Calculated properties

Calculations on Ta2Nb4AsP5 in Imm2 (+3% uniaxial strain along [001]) with PBEsol yield a computed band gap of 0.00 eV.

With PBE0@PBE, we obtain for BC8 C (biaxially strained by -2.4% in the (110) plane) a computed band gap of 4.10 eV. In the lab, unstrained C (diamond II, Fd-3m) shows a band gap of 5.47 eV.

Calculations on ZrSSe in P3m1, No. 156 with LDA yield a computed band gap of 0.39 eV. As measured, ZrSSe (P-3m1) has a band gap of 1.46 eV (single crystal, n-type, approximate).

With HSE06, we obtain for LiFeN in P63mc (+1.5% uniaxial strain along [0001]) a computed band gap of 0.96 eV.

With PBE+D3(BJ), we obtain for an ultrathin sheet of LiO₄Cl a computed band gap of 5.89 eV.

Calculations on NbWSe₃Te in P3m1, No. 156 (biaxially strained by +3% in the (0001) plane) with PBE yield a computed band gap of 0.00 eV.

With HSE06@PBE, we obtain for WMoS2Se2 in P-6m2 a computed band gap of 1.40 eV. In experiments on WMoS2Se2 (alloy, P63/mmc), the optical gap is 1.74 eV (nanostructure, UV-Vis absorbance).

With GW (G0W0@PBE), we obtain for LuYO₃ in P3m1, No. 156 (remark: doubtful) a computed band gap of 4.47 eV.